Simulation summary

Compound & Space group & System & Functional & Remark & Volume [Å³ per atom] & expt. \\
\hline
VCr2Sn & Fm-3m & - & LDA & doubtful & 13.7 & - \\
TiPdSi2 & Pmc21 & -3.6% uniaxial deformation along [001] & SevenNet-l3i5 (machine-learned potential) & doubtful: it relaxed to a cell whose proportions differ from the given one's by over 8% & 14.8 & - \\
Mg3As2 & Pn-3m & +2.4% isotropic strain within the (001) plane & SCAN & - & 24.0 & unstrained Mg3As2 (Pn-3m): volume 22.70 Å³/atom (diffraction) \\
ordered Sn0.5Ge0.125Si0.375 & Pm & -1% uniaxial deformation along [010] & PBE & - & 28.2 & - \\
Al5P4As & R3m & - & PET-MAD-S 1.6+D3(BJ) (machine-learned potential) & - & 20.7 & - \\
D019 Mg0.25Cd0.75 & P63/mmc & - & PET-OMat-S (machine-learned potential) & - & 22.0 & volume 21.22 Å³/atom (diffraction) \\
Cd2AgBiO4 & Pmc21 & - & MACE-MPA-0 (machine-learned potential) & - & 17.7 & - \\
BaTiO3 & Amm2 & +2% uniaxial strain along [010] & PBEsol & - & 13.0 & unstrained BaTiO3 (Amm2): volume 12.87 Å³/atom (diffraction) \\
Cs4Ge3S3 & Fmm2 & at a pressure of 1 GPa & CHGNet 0.3.0 (machine-learned potential) & - & 33.7 & - \\
VWN2 & Imm2 & -1% uniaxial strain along [100] & PET-MAD-S 1.6 (machine-learned potential) & - & 9.3 & - \\
CdIn2Te4 & Fmm2 & - & PBE & - & 37.1 & CdIn2Te4 (I-4): volume 34.10 Å³/atom (diffraction) \\
YPtBi & F-43m & - & r2SCAN & - & 25.1 & - \\
Ba2ZrPbO6 & P4/mmm & - & PBEsol & - & 15.2 & - \\
MnFe4Pd2Ni3 & P4mm & - & PET-OMat-S (machine-learned potential) & - & 12.3 & - \\
SrPbSn2O6 & I-42m & -1% uniaxial deformation along [110] & SevenNet-0 (machine-learned potential) & - & 13.8 & - \\
ordered PbS0.5Se0.5 & P2/m & -1% isotropic strain within the (010) plane & PBEsol & - & 26.7 & - \\
MoO3 & Cmcm & at a pressure of 4 GPa & r2SCAN+rVV10 & - & 11.5 & MoO3 (Pnma) at ambient pressure: volume 12.69 Å³/atom (diffraction) \\
MnCd & Pm-3m & - & r2SCAN & not the ground state & 18.2 & - \\
ordered InAs0.75Sb0.25 & Cm & +1.6% uniaxial deformation along [100] & PBEsol & - & 30.0 & - \\
PbGe2WO8 & Cmm2 & - & MACE-MPA-0 (machine-learned potential) & - & 11.7 & - \\
TiSiO4 & F-43m & - & PET-MAD-S 1.6 (machine-learned potential) & - & 20.4 & - \\
GaAl2B2N5 & R3m & -2.4% uniaxial deformation along [0001] & PBE & - & 8.9 & - \\
LaFe3Si2 & P6/mmm & - & PET-OMat-S (machine-learned potential) & not the ground state & 14.8 & - \\
ordered Si0.5Ge2.5N4 & I-4 & -2% isotropic strain within the (001) plane & PET-OMAD-S (machine-learned potential) & - & 10.8 & - \\